First-principles data

When Ag2WO4 [Pnn2] is calculated with revPBE+D3, the calculated band gap is 1.23 eV. Experimentally, it has an optical gap of 3.22 eV (at an unstated temperature, on a commercial sample).